As measured, SmMnO3 (Pnma) has a = 5.865, b = 7.48, c = 5.369 Å (diffraction, on the paper's own axes). At the PBE+U level, SmMnO3 (Pnma) shows a length of lattice vector a of 5.940 Å, a unit-cell parameter b of 7.574 Å and a lattice parameter c of 5.417 Å.

At the GGA-PBE level, a 2D form of ReVSe2S2 (uniaxial strain of -1% in the sheet plane, transverse to the shortest primitive vector) shows a length of lattice vector a of 3.207 Å, a unit-cell parameter b of 5.494 Å, an average nearest-neighbor distance of 2.393 Å, a thickness d from the bottommost to the topmost atom of 3.384 Å, a shortest bond length from S to its first coordination sphere of 2.332 Å and a longest S–X distance (X = first-shell neighbor) of 2.381 Å.

According to GGA-PBE, Fe2Ni (P-3m1) (-2% biaxial strain in the (0001) plane) has a length of lattice vector a of 2.471 Å, a lattice parameter c of 6.339 Å, a density ρ of 8.440 g/cm^3, an average nearest-neighbor distance of 2.471 Å, a shortest bond length from Ni to its first coordination sphere of 2.471 Å and a longest Ni–X distance (X = first-shell neighbor) of 2.523 Å.

At the PBE+D3(BJ) level, MoReTe4 (P-6m2) (at 4.5 GPa) shows a length of lattice vector a of 3.403 Å, a lattice parameter c of 13.11 Å, a density ρ of 10.01 g/cm^3, an average nearest-neighbor distance of 2.684 Å, a shortest bond length from Re to its first coordination sphere of 2.681 Å and a longest Re–X distance (X = first-shell neighbor) of 2.681 Å.

According to GGA-PBEsol, Sn2LaRbO6 (P4/mmm) has a length of lattice vector a of 4.070 Å, a lattice parameter c of 8.188 Å, a density ρ of 6.830 g/cm^3, an average nearest-neighbor distance of 2.194 Å, a shortest bond length from Rb to its first coordination sphere of 2.878 Å and a longest Rb–X distance (X = first-shell neighbor) of 3.102 Å.

At the GGA-PBE level, ordered Sc0.5In0.5N (P-3m1) (+2.4% uniaxial strain parallel to [0001]) shows a length of lattice vector a of 3.254 Å, a lattice parameter c of 16.31 Å, a density ρ of 6.253 g/cm^3, an average nearest-neighbor distance of 2.309 Å, a shortest bond length from N to its first coordination sphere of 2.270 Å and a longest N–X distance (X = first-shell neighbor) of 2.354 Å.

At the GGA-PBEsol level, SnPbBa2O6 (P4/mmm) shows a length of lattice vector a of 5.959 Å, a lattice parameter c of 4.213 Å, a density ρ of 7.732 g/cm^3 and an average nearest-neighbor distance of 2.255 Å.

According to GGA-PBE, NbTaAsP (Pc) (ε_biax = -0.8% in the (010) plane) has a length of lattice vector a of 4.777 Å, a unit-cell parameter b of 4.840 Å, a lattice parameter c of 6.215 Å, a density ρ of 9.509 g/cm^3, an average nearest-neighbor distance of 2.549 Å and a shortest bond length from Ta to its first coordination sphere of 2.545 Å.

According to GGA-PBEsol, NbTaO5 (Pm) (ε_biax = +2.4% in the (001) plane) has a length of lattice vector a of 3.931 Å, a unit-cell parameter b of 3.945 Å, a lattice parameter c of 6.708 Å, a density ρ of 5.907 g/cm^3, an average nearest-neighbor distance of 1.949 Å and a shortest bond length from Ta to its first coordination sphere of 1.925 Å.

As measured, TiGe2 (Fddd) has a = 8.611, b = 5.031, c = 8.789 Å (powder XRD, on the paper's own axes). As measured, unstrained TiGe2 (TiSi2 type, Fddd) has a density of 6.69 g/cm³ (X-ray). According to GGA-PBEsol, C54 TiGe2 (Fddd) (+0.75% uniaxial strain parallel to [010]) has a length of lattice vector a of 4.989 Å, a unit-cell parameter b of 8.591 Å, a lattice parameter c of 8.729 Å, a density ρ of 6.857 g/cm^3, an average nearest-neighbor distance of 2.610 Å and a shortest bond length from Ge to its first coordination sphere of 2.610 Å.

In experiments on unstrained Al2MgO4 (spinel), the density is 3.6 g/cm³ (polycrystal, true density of electrofused product, pores excluded). At the GGA-PBE level, Al2MgO4 (R3m) (ε_biax = -0.5% in the (0001) plane) shows a length of lattice vector a of 5.719 Å, a lattice parameter c of 14.23 Å, a density ρ of 3.516 g/cm^3, an average nearest-neighbor distance of 1.876 Å, a shortest bond length from O to its first coordination sphere of 1.828 Å and a longest O–X distance (X = first-shell neighbor) of 2.059 Å.

According to GGA-PBEsol, VGaC2 (P63mc) has a length of lattice vector a of 3.294 Å, a lattice parameter c of 10.00 Å, a density ρ of 5.113 g/cm^3 and an average nearest-neighbor distance of 1.906 Å.

According to r²SCAN, Al2LuLaO6 (I-42m) (ε_biax = +3% in the (001) plane) has a length of lattice vector a of 5.414 Å, a lattice parameter c of 7.372 Å, a density ρ of 7.128 g/cm^3, an average nearest-neighbor distance of 1.998 Å, a shortest bond length from La to its first coordination sphere of 2.470 Å and a longest La–X distance (X = first-shell neighbor) of 2.896 Å.

At the GGA-PBE level, SnNi8Mg2Sr3 (C2/m) shows a length of lattice vector a of 15.67 Å, a unit-cell parameter b of 4.046 Å, a lattice parameter c of 9.502 Å and a conventional unit-cell parameter β of 118.4 deg.

At the r²SCAN level, GaAlAsBi (I212121) (ε_biax = +2% in the (001) plane) shows a length of lattice vector a of 6.137 Å, a unit-cell parameter b of 6.143 Å, a lattice parameter c of 11.70 Å, a density ρ of 5.729 g/cm^3, an average nearest-neighbor distance of 2.559 Å and a shortest bond length from Al to its first coordination sphere of 2.492 Å.

When unstrained CdTeMoO6 (tetragonal, P-421m) is measured, a = 5.286 Å and the density is 5.59 g/cm³ (directly measured density). According to rev-vdW-DF2, CdTeMoO6 (P-421m) (ε_biax = -1.2% in the (001) plane) has a length of lattice vector a of 5.237 Å, a lattice parameter c of 9.138 Å, a density ρ of 5.724 g/cm^3, an average nearest-neighbor distance of 1.879 Å, a shortest bond length from Mo to its first coordination sphere of 1.731 Å and a longest Mo–X distance (X = first-shell neighbor) of 1.862 Å.

At the GGA-PBE level, Zn5MgO6 (P3m1) (ε_biax = +1% in the (0001) plane) shows a length of lattice vector a of 3.324 Å, a lattice parameter c of 15.67 Å, a density ρ of 4.952 g/cm^3, an average nearest-neighbor distance of 2.008 Å, a shortest bond length from O to its first coordination sphere of 1.996 Å and a longest O–X distance (X = first-shell neighbor) of 2.022 Å.

According to GGA-PBEsol, Ni3Pt3Fe2 (P4mm) (ε_biax = -2% in the (001) plane) has a length of lattice vector a of 3.673 Å, a lattice parameter c of 7.348 Å, a density ρ of 14.63 g/cm^3, an average nearest-neighbor distance of 2.518 Å, a shortest bond length from Pt to its first coordination sphere of 2.555 Å and a longest Pt–X distance (X = first-shell neighbor) of 2.758 Å.

According to PBE+U, GaVSr2O5 (Ima2) has a length of lattice vector a of 15.49 Å, a unit-cell parameter b of 5.813 Å and a lattice parameter c of 5.598 Å.

At the GGA-PBEsol level, Sn2CuAg5 (Pmm2) shows a length of lattice vector a of 4.712 Å, a unit-cell parameter b of 5.822 Å, a lattice parameter c of 5.100 Å, a density ρ of 9.974 g/cm^3, an average nearest-neighbor distance of 2.865 Å and a shortest bond length from Sn to its first coordination sphere of 2.868 Å.

At the GGA-PBEsol level, ZnNiLa2Sb4 (P-4m2) (external pressure of 4 GPa) shows a length of lattice vector a of 4.264 Å, a lattice parameter c of 10.07 Å, a density ρ of 8.057 g/cm^3, an average nearest-neighbor distance of 2.862 Å, a shortest bond length from Sb to its first coordination sphere of 2.631 Å and a longest Sb–X distance (X = first-shell neighbor) of 3.300 Å.

At the GGA-PBE level, YLaN2 (C2/m) shows a length of lattice vector a of 11.98 Å, a unit-cell parameter b of 3.610 Å, a lattice parameter c of 6.313 Å, a density ρ of 6.327 g/cm^3, an average nearest-neighbor distance of 2.484 Å and a conventional unit-cell parameter β of 100.4 deg.

At the GGA-PBEsol level, KYHf2O6 (Amm2) (at 15 GPa) shows a length of lattice vector a of 8.003 Å, a unit-cell parameter b of 5.548 Å, a lattice parameter c of 5.622 Å, a density ρ of 7.731 g/cm^3, an average nearest-neighbor distance of 2.088 Å and an average distance from the Y site to its 5 nearest neighbors of 2.343 Å.

At the PBE+D3(BJ) level, VMoS4 (P-6m2) shows a length of lattice vector a of 3.143 Å, a lattice parameter c of 11.82 Å, a density ρ of 4.518 g/cm^3 and an average nearest-neighbor distance of 2.369 Å.